First-principles data

r2SCAN+rVV10 gives Mg(ClO3)2·2H2O [P21/c] a formation energy per atom of -0.88 eV/atom.

r2SCAN meta-GGA predicts that Ba2Ce2Mg2N5 [P-3m1] (remark: the magnetic order is undecided) has a magnetization M of 0.07 μB/atom.

DFT (PBE) gives As3 Sc3 Y4 [#186] a cell volume per atom of 24.2 Å³/atom.

r2SCAN meta-GGA predicts that NaLaNb2O7 [I-4m2] has a density of 4.73 g/cm^3, a formation energy with respect to competing phases of 53 meV/atom and a cohesive energy per atom of 6.49 eV/atom.

r2SCAN+rVV10 gives Br4 Eu3 S1 [#38] a highest magnetic moment on any atom of 6.86 Bohr magnetons, a volume magnetization μ<sub>0M</sub> of 1.01 T and a lowest energy among non-FM spin configurations, referenced to FM of 4 meV per magnetic atom.

r2SCAN meta-GGA predicts that Cu1 Mn5 Na4 O10 [#2] has a highest magnetic moment on any atom of 3.30 Bohr magnetons and a lowest energy among non-FM spin configurations, referenced to FM of -68 meV per magnetic atom.

When MnNi (P4/mmm) is measured, the volume is 11.89 Å³/atom (diffraction). DFT (PBE) gives CuAu-I-type MnNi a cell volume per atom of 11.7 Å³/atom.

r2SCAN+rVV10 predicts that Cl1 I1 Pd1 [#7] has a density of 5.54 g/cm^3.

Experiment gives WS2 (R3m) a smallest direct gap of 2.06 eV (3R, 77 K, A exciton transition energy, exciton binding not added). HSE06 hybrid DFT gives 3R-WS<sub>2</sub> [#160] a calculated minimum direct band gap of 2.30 eV.

r2SCAN+U gives MgMn19O20 [C2/m] (remark: the magnetic order is undecided) a magnetization M of 0.38 μB/atom.

DFT (PBE) gives B6 Mg1 V2 [#191] a density of 4.18 g/cm^3, a cohesive energy per atom of 6.07 eV/atom and a DOS at the Fermi level of 0.38 per eV per atom.

DFT (PBE) predicts that ScTiN2 [I41/amd] has a cell volume per atom of 10.4 Å³/atom.